Simulation summary

Calculations on CsAu (Fm-3m) with DFT (PBEsol) yield a V/N of 44.8 A^3/atom. When CsAu (Pm-3m) is measured, the volume is 38.60 Å³/atom (293 K, diffraction).

Calculations on Sn2SiC (P3m1) (ε_[0001] = -1%, uniaxial) with DFT-LDA yield a V/N of 20.2 A^3/atom.

With PET-MAD-S 1.6 (machine-learned potential), we obtain for hafnium tantalum gallium carbide (HfTaGaC) (P-3m1) ((11-20) plane strained biaxially by -0.5%) a V/N of 15.1 A^3/atom.

With EAM (force field), we obtain for Ta2PtAl3 (R-3m) (remark: doubtful: it relaxed to a cell whose proportions differ from the given one's by over 8%) a V/N of 16.9 A^3/atom.

Calculations on barium magnesium arsenide (Ba3Mg2As4) (C2/m) (P = 4.5 GPa) with r2SCAN meta-GGA yield a V/N of 27.3 A^3/atom.

With HSE06+D3, we obtain for VF5 (P4/n) (at 6 GPa) a V/N of 11.3 A^3/atom. As measured, VF5 (Pnma) at ambient pressure has a volume of 14.16 Å³/atom (diffraction).

Calculations on WCoCuAl intermetallic (P4mm) with PET-OMat-S (machine-learned potential) yield a V/N of 13.0 A^3/atom.

With PET-OMat-S (machine-learned potential), we obtain for CsRbLi4BiSb (Pmm2) (at 8 GPa) a V/N of 23.9 A^3/atom.

Calculations on Hf3Ag (P4/mmm) with r2SCAN meta-GGA yield a V/N of 20.8 A^3/atom.

With PET-OMat-S (machine-learned potential), we obtain for lithium beryllium silicide (Li2BeSi) (F-43m) a V/N of 11.9 A^3/atom.

Calculations on MgIr2Sn2 intermetallic (P-3m1) ((11-20) plane strained biaxially by +1.5%) with DFT (PBEsol) yield a V/N of 18.9 A^3/atom.

Calculations on InAu2Sb (R-3m) with r²SCAN+SOC yield a V/N of 22.7 A^3/atom.

Calculations on thallium indium bromide (TlInBr3) (R3) with r2SCAN meta-GGA yield a V/N of 36.6 A^3/atom.

Calculations on cesium zinc tin silicide (Cs4Zn2SnSi) (Amm2) with OFR2 yield a V/N of 39.0 A^3/atom.

Calculations on orthorhombic CuGeO3 (Pmma) with r²SCAN+D3(BJ) (remark: not the ground state) yield a V/N of 11.7 A^3/atom. Experimentally, it has a volume of 11.95 Å³/atom (diffraction).

Calculations on GaBAsSb (Pmm2) (P = 1.5 GPa) with DFT (PBEsol) yield a V/N of 19.9 A^3/atom.

Calculations on LaY3Ni4 intermetallic (Cm) with N12 yield a V/N of 20.2 A^3/atom.

With DFT (PBEsol), we obtain for Mg2Zn3Al (R-3m) (-1.6% biaxial strain in the (0001) plane) a V/N of 16.4 A^3/atom.

With vdW-DF2, we obtain for Ta4Au (I4/m) a V/N of 19.2 A^3/atom.

With HSE06 hybrid DFT, we obtain for vanadium antimonide (VSb4) (C2/c) (remark: doubtful: it relaxed to a cell whose proportions differ from the given one's by over 8%) a V/N of 29.0 A^3/atom.

Calculations on BaMg2Zn2 intermetallic (Cmmm) with r²SCAN+SOC yield a V/N of 26.0 A^3/atom.

With r2SCAN meta-GGA, we obtain for Ta4NiIr7 intermetallic (C2/m) ((001) plane strained biaxially by -1%) a V/N of 14.8 A^3/atom.

Calculations on MoTaW4 intermetallic (Cmmm) with DFT (PBEsol) yield a V/N of 15.9 A^3/atom.

Calculations on LiInS2 (R3m) with r2SCAN meta-GGA yield a V/N of 22.9 A^3/atom. As measured, LiInS2 (Pna21) has a volume of 22.43 Å³/atom (diffraction).

With HSE06 hybrid DFT, we obtain for MgZnCd2STe3 (Pm) a V/N of 30.5 A^3/atom.

Calculations on Cu2SbPS8 (C2) with r²SCAN+D3(BJ) yield a V/N of 24.6 A^3/atom.

With HISS, we obtain for LiGaSSe (I212121) a V/N of 21.3 A^3/atom.

With DFT-LDA, we obtain for tetragonal Cu2CdGeSe4 ((001) plane strained biaxially by -3.6%) a V/N of 21.5 A^3/atom.

Calculations on barium lanthanum zinc sulfide (BaLa2ZnS5) (I4/mcm) with DFT (PBEsol) yield a V/N of 23.3 A^3/atom. In experiments on BaLa2ZnS5 (I4/mcm), the volume is 24.20 Å³/atom (diffraction).

With DFT (PBEsol), we obtain for potassium silver aluminum sulfide (KAgAl2S4) (I-42m) a V/N of 23.0 A^3/atom.

With r2SCAN meta-GGA, we obtain for SiO2 (Cc) a V/N of 15.0 A^3/atom. In the lab, it shows a volume of 14.65 Å³/atom (diffraction).

With HSE06 hybrid DFT, we obtain for Ti2HfC3 (Immm) a V/N of 10.9 A^3/atom.